Simulation summary

Sc₂Se₂Te [R3m] by rev-vdW-DF2 → crystal density 4.901 g cm⁻³, ⟨dNN⟩ 2.740 Å, a-axis length 3.911 Å, c 28.82 Å, average of the 6 shortest interatomic distances from the Sc site 2.780 Å
Mg5ZnS6 [P4/mmm] by PBEsol → crystal density 3.068 g cm⁻³, ⟨dNN⟩ 2.553 Å, a-axis length 3.644 Å, c 15.46 Å, average of the 6 shortest interatomic distances from the S site 2.577 Å
RuNiSi₄ [R3̄m] by PBE → crystal density 5.267 g cm⁻³, ⟨dNN⟩ 2.375 Å, a-axis length 3.902 Å, c 19.52 Å, average of the 8 shortest interatomic distances from the Ni site 2.378 Å
HfSi₃O₈ [C2/m] by PBEsol → crystal density 6.075 g cm⁻³, ⟨dNN⟩ 1.809 Å, a-axis length 8.568 Å, unit-cell edge length b 5.731 Å, c 4.353 Å, angle β between the conventional lattice vectors a and c 92.28 degrees
K₂SbNbO₆ [Pmm2] by r2SCAN → crystal density 5.103 g cm⁻³, ⟨dNN⟩ 2.124 Å, a-axis length 3.979 Å, unit-cell edge length b 7.933 Å, c 4.008 Å, average of the 6 shortest interatomic distances from the Sb site 1.991 Å
B1 TlCl by PBEsol → crystal density 6.281 g cm⁻³, ⟨dNN⟩ 3.165 Å, a-axis length 6.330 Å, min. NN distance for Tl 3.165 Å [measured: density = 6.37 g/cm³ (NaCl structure); TlCl (Fm-3m): a = 6.3 Å (film)]
FeCoPd [Imm2] by PBEsol → crystal density 9.957 g cm⁻³, ⟨dNN⟩ 2.515 Å
RuNi₂Al₆ [P3̄m1] by PBEsol → crystal density 4.548 g cm⁻³, ⟨dNN⟩ 2.442 Å, a-axis length 4.031 Å, c 9.866 Å, mean first-shell distance at the Al site 2.665 Å
TaVSe₅ [Pm] by PBE → crystal density 4.486 g cm⁻³, ⟨dNN⟩ 2.360 Å, unit-cell edge length b 4.031 Å, c 7.942 Å, angle β between the conventional lattice vectors a and c 100.3 degrees, average of the 6 shortest interatomic distances from the V site 2.584 Å
Sr₂MoNbO₆ [P4/mmm] by LDA → crystal density 6.179 g cm⁻³, ⟨dNN⟩ 2.126 Å, a-axis length 3.951 Å, c 7.919 Å, average of the 6 shortest interatomic distances from the Nb site 1.971 Å
Zr3HfO8 [Pmmm] by r2SCAN → crystal density 7.361 g cm⁻³, ⟨dNN⟩ 2.191 Å, a-axis length 3.590 Å, unit-cell edge length b 5.077 Å, c 7.180 Å, average of the 8 shortest interatomic distances from the Hf site 2.186 Å
PbCaZrHfO₆ [F4̄3m] by PBE → crystal density 7.143 g cm⁻³, ⟨dNN⟩ 2.239 Å, a-axis length 8.291 Å, average of the 6 shortest interatomic distances from the Hf site 2.064 Å
ZnNiO₂ [C2/m] by PBEsol (remark: not the ground state) → crystal density 6.942 g cm⁻³, ⟨dNN⟩ 2.095 Å, a-axis length 5.162 Å, unit-cell edge length b 2.986 Å, c 5.142 Å, angle β between the conventional lattice vectors a and c 109.6 degrees
CdSiO₃ [R3̄], under 2 GPa by PBE → crystal density 5.908 g cm⁻³, ⟨dNN⟩ 1.879 Å, min. NN distance for Cd 2.186 Å [measured: CdSiO3 (monoclinic, P21/c) at ambient pressure: density = 5.1 g/cm³ (298 K)]
LaPtZnGa [R3m] by PBEsol → crystal density 9.312 g cm⁻³, ⟨dNN⟩ 2.686 Å, a-axis length 4.425 Å, c 14.80 Å, average of the 11 shortest interatomic distances from the La site 3.164 Å
ordered Si₀.₅Sn₀.₅ [P6₃mc] by PBE → crystal density 4.371 g cm⁻³, ⟨dNN⟩ 2.622 Å, a-axis length 4.275 Å, c 7.046 Å, average of the 4 shortest interatomic distances from the Sn site 2.626 Å
Hf₂Ta₃N₅ [R3̄m] by PBEsol → crystal density 14.92 g cm⁻³, ⟨dNN⟩ 2.206 Å, a-axis length 3.131 Å, c 38.13 Å, average of the 6 shortest interatomic distances from the Ta site 2.203 Å
TaZrC2 [P-6m2], at 6 GPa by PBE → crystal density 8.929 g cm⁻³, ⟨dNN⟩ 2.167 Å, average of the 4 shortest interatomic distances from the C site 2.190 Å
Ca₂AuAs [Fm3̄m], (110)-plane biaxial strain: -1.5% by PBEsol → crystal density 6.525 g cm⁻³, ⟨dNN⟩ 3.049 Å, shortest Au nearest-neighbour distance 3.052 Å, distance from gold to the furthest atom in its first coordination sphere 3.101 Å, perpendicular strain ε⊥ along the (110) normal 1.049 %
spinel Sn3N4 [Fd-3m] by PBEsol → crystal density 7.407 g cm⁻³, ⟨dNN⟩ 2.122 Å, a-axis length 9.042 Å, min. NN distance for Sn 2.098 Å [measured: density = 7.42 g/cm³ (γ, spinel), a = 9.037 Å (γ, spinel)]
CdGeTe₂ [I4/mcm] by rev-vdW-DF2 → crystal density 6.523 g cm⁻³, ⟨dNN⟩ 2.916 Å, a-axis length 8.022 Å, c 6.966 Å, average of the 2 shortest interatomic distances from the Te site 2.754 Å
GaVSe4 [Cmmm] by PBEsol → crystal density 5.617 g cm⁻³, ⟨dNN⟩ 2.451 Å, a-axis length 8.267 Å, unit-cell edge length b 8.689 Å, c 3.593 Å, average of the 3 shortest interatomic distances from the Se site 2.492 Å
MoNbAl₄ [P2] by PBE → crystal density 5.066 g cm⁻³, ⟨dNN⟩ 2.658 Å, a-axis length 4.941 Å, unit-cell edge length b 6.921 Å, c 8.535 Å, angle β between the conventional lattice vectors a and c 90.02 degrees
SrPbZrTiO₆ [F4̄3m] by PBE → crystal density 6.550 g cm⁻³, ⟨dNN⟩ 2.166 Å, a-axis length 8.130 Å, average of the 12 shortest interatomic distances from the Pb site 2.875 Å